Computed values

We ran GGA-PBEsol on Zr2TiGa2(100) (space group P4/mbm, no. 127) (3.5 Å thick film) and found that its net spin moment is 0.20 Bohr magnetons per atom. When a substitutional Se impurity at the I site (site 2 of 3) in Ta3TeI7 (space group P63mc, no. 186) (site fraction 1/28) is calculated with HSE06+D3(BJ), the computed widest band gap in the vicinity of the Fermi level is 0.775 eV, the computed occupied-unoccupied gap is 0.775 eV, the net spin magnetic moment per cell is 1 Bohr magnetons and the max. atomic spin moment ms is 0.287 Bohr magnetons. We ran HSE on GaAl2AsSb2 (space group Cm, no. 8) and found that its computed band-gap energy is 1.44 eV. As measured, YB2 (P6/mmm) has a volume of 12.12 Å³/atom (diffraction). When AlB2-type YB2 is calculated with r²SCAN, the atomic volume is 12.1 A^3/atom.